{"compound": "SnGe5S3Te3", "space_group": "No. 1", "system": "selenium replacing tellurium (site 3 of 3), 1-in-12 replacement", "method": "GW (G₀W₀@r2SCAN)", "remark": "doubtful: the step to a band edge, which was taken from another method's bands, may not hold here", "calculated largest eigenvalue gap in the neighborhood of the Fermi level [eV]": 0.269, "calculated ε(lowest unoccupied) − ε(highest occupied) [eV]": 0.269}
{"compound": "TiMnO4", "space_group": "P21/c", "system": "S substituting for O (next to 1 Mn and 2 Ti), 1 in 24", "method": "DD-RSH-CAM", "calculated largest eigenvalue gap in the neighborhood of the Fermi level [eV]": 1.153, "calculated ε(lowest unoccupied) − ε(highest occupied) [eV]": 1.153, "net μ_spin per cell [Bohr magnetons]": 0.000, "largest local magnetic moment (spin contribution) [Bohr magnetons]": 2.987}
{"compound": "InK3Cl6", "space_group": "No. 148", "method": "hybrid DFT (HSE06)", "calculated largest eigenvalue gap in the neighborhood of the Fermi level [eV]": 5.276, "calculated ε(lowest unoccupied) − ε(highest occupied) [eV]": 5.276}
{"compound": "Li2NaAsO4", "space_group": "No. 31", "system": "chlorine replacing oxygen (site 2 of 3), 1-in-16 replacement", "method": "hybrid DFT (HSE06)", "calculated largest eigenvalue gap in the neighborhood of the Fermi level [eV]": 2.667, "calculated ε(lowest unoccupied) − ε(highest occupied) [eV]": 1.830, "net μ_spin per cell [Bohr magnetons]": 1, "largest local magnetic moment (spin contribution) [Bohr magnetons]": 0.159}
{"compound": "NaSr4B3N6", "space_group": "Im-3m", "system": "neutral Na interstitial, 28-atom cell", "method": "EV93", "calculated largest eigenvalue gap in the neighborhood of the Fermi level [eV]": 2.048, "calculated ε(lowest unoccupied) − ε(highest occupied) [eV]": 0.000}
{"compound": "Sn2HfS3Se3", "space_group": "No. 156", "system": "tellurium replacing sulfur (site 2 of 3), 1-in-12 replacement", "method": "DFT (LDA)", "calculated largest eigenvalue gap in the neighborhood of the Fermi level [eV]": 0.480, "calculated ε(lowest unoccupied) − ε(highest occupied) [eV]": 0.480}
{"compound": "Pd2P2O7", "space_group": "C2/c", "system": "Au substituting for Pd (site 2 of 2), 1 in 8", "method": "DFT (PBEsol)", "calculated largest eigenvalue gap in the neighborhood of the Fermi level [eV]": 0.247, "calculated ε(lowest unoccupied) − ε(highest occupied) [eV]": 0.247}
{"compound": "In2Ga4AlSb7", "space_group": "Imm2", "system": "neutral Ga-on-In antisite, 28-atom cell", "method": "hybrid DFT (HSE06)", "calculated largest eigenvalue gap in the neighborhood of the Fermi level [eV]": 0.600, "calculated ε(lowest unoccupied) − ε(highest occupied) [eV]": 0.600}
{"compound": "TiGeSe6", "space_group": "P-1", "system": "Zr substituting for Ti, 1 in 4", "method": "HSE06+D3(BJ)", "calculated largest eigenvalue gap in the neighborhood of the Fermi level [eV]": 0.750, "calculated ε(lowest unoccupied) − ε(highest occupied) [eV]": 0.750}
{"compound": "SnCs2Cl2I2", "space_group": "No. 139", "system": "neutral tin on the iodine site, supercell of 35 atoms", "expt.": "undoped SnCs2Cl2I2 (I4/mmm): optical gap 2.62 eV", "method": "DFT (r2SCAN)", "calculated largest eigenvalue gap in the neighborhood of the Fermi level [eV]": 0.969, "calculated ε(lowest unoccupied) − ε(highest occupied) [eV]": 0.969}
{"compound": "thortveitite (Sc2Si2O7)", "space_group": "C2/m", "method": "hybrid DFT (HSE06)", "calculated largest eigenvalue gap in the neighborhood of the Fermi level [eV]": 6.472, "calculated ε(lowest unoccupied) − ε(highest occupied) [eV]": 6.472}
{"compound": "zinc-blende ZnS", "space_group": "No. 216", "system": "beryllium replacing zinc, 1-in-16 replacement", "expt.": "undoped ZnS (zincblende, F-43m): band gap 3.54 eV (300 K, direct)", "method": "DD-PBE0", "calculated largest eigenvalue gap in the neighborhood of the Fermi level [eV]": 3.535, "calculated ε(lowest unoccupied) − ε(highest occupied) [eV]": 3.535}
{"compound": "ZrTi2SnS8", "space_group": "P2/m", "system": "Sb substituting for Sn, 1 in 4", "method": "HSE06+D3(BJ)", "calculated largest eigenvalue gap in the neighborhood of the Fermi level [eV]": 0.204, "calculated ε(lowest unoccupied) − ε(highest occupied) [eV]": 0.000}
{"compound": "RbCs2OCl", "space_group": "No. 63", "system": "nitrogen replacing oxygen, 1-in-6 replacement", "method": "HISS", "calculated largest eigenvalue gap in the neighborhood of the Fermi level [eV]": 1.826, "calculated ε(lowest unoccupied) − ε(highest occupied) [eV]": 1.826, "net μ_spin per cell [Bohr magnetons]": 1, "largest local magnetic moment (spin contribution) [Bohr magnetons]": 0.934}
{"compound": "Mg3Sn5O8", "space_group": "P4mm", "system": "Ge substituting for Sn (site 1 of 4), 1 in 10", "method": "PBEsol0", "calculated largest eigenvalue gap in the neighborhood of the Fermi level [eV]": 2.416, "calculated ε(lowest unoccupied) − ε(highest occupied) [eV]": 2.416}
{"compound": "Ti2MgCaO6", "space_group": "No. 146", "system": "neutral vacant calcium site, supercell of 40 atoms", "method": "DFT (PBEsol)", "calculated largest eigenvalue gap in the neighborhood of the Fermi level [eV]": 3.206, "calculated ε(lowest unoccupied) − ε(highest occupied) [eV]": 0.066}
{"compound": "NbTa3O10", "space_group": "No. 1", "system": "neutral vacant tantalum site (site 1 of 3), supercell of 28 atoms", "method": "GW (G₀W₀@r2SCAN)", "calculated largest eigenvalue gap in the neighborhood of the Fermi level [eV]": 3.983, "calculated ε(lowest unoccupied) − ε(highest occupied) [eV]": 3.983}
{"compound": "15R-silicon carbide", "space_group": "No. 160", "system": "iridium replacing silicon (site 2 of 5), 1-in-20 replacement", "expt.": "undoped SiC (15R, R3m): band gap 3.0 eV (indirect)", "method": "DFT (LDA)", "remark": "doubtful", "calculated largest eigenvalue gap in the neighborhood of the Fermi level [eV]": 0.522}
{"compound": "RhSbSe4", "system": "ultrathin sheet", "method": "DFT (r2SCAN)", "calculated largest eigenvalue gap in the neighborhood of the Fermi level [eV]": 0.904, "calculated ε(lowest unoccupied) − ε(highest occupied) [eV]": 0.904}
{"compound": "H2MnP2O7", "space_group": "C2/c", "system": "Si substituting for P, 1 in 8", "method": "DD-r2SCANH", "remark": "doubtful", "calculated largest eigenvalue gap in the neighborhood of the Fermi level [eV]": 3.554}
{"compound": "AgHg2I5", "space_group": "P1", "system": "neutral Hg-on-I antisite (site 4 of 5), 32-atom cell", "method": "hybrid DFT (HSE06)", "calculated largest eigenvalue gap in the neighborhood of the Fermi level [eV]": 1.334, "calculated ε(lowest unoccupied) − ε(highest occupied) [eV]": 0.000}
{"compound": "CuAg2PSe4", "space_group": "No. 82", "method": "hybrid DFT (HSE06)", "calculated largest eigenvalue gap in the neighborhood of the Fermi level [eV]": 1.287, "calculated ε(lowest unoccupied) − ε(highest occupied) [eV]": 1.287}
{"compound": "magnesium orthosilicate", "space_group": "No. 164", "system": "rhodium replacing magnesium (site 1 of 2), 1-in-12 replacement", "expt.": "undoped Mg2SiO4 (forsterite, Pnma): optical gap 7.5 eV (single crystal, onset of absorption, possibly excitonic, band gap may be higher, optical transmission)", "method": "MS2", "calculated largest eigenvalue gap in the neighborhood of the Fermi level [eV]": 1.550, "calculated ε(lowest unoccupied) − ε(highest occupied) [eV]": 0.000}
{"compound": "cesium copper tribromide", "space_group": "No. 20", "system": "silver replacing copper, 1-in-8 replacement", "expt.": "undoped CsCuBr3 (orthorhombic, face-sharing octahedral dimers, C2221): band gap 1.8 eV (powder, 300 K, diffuse reflectance UV-Vis)", "method": "DFT (PBEsol)", "calculated largest eigenvalue gap in the neighborhood of the Fermi level [eV]": 2.516, "calculated ε(lowest unoccupied) − ε(highest occupied) [eV]": 0.213}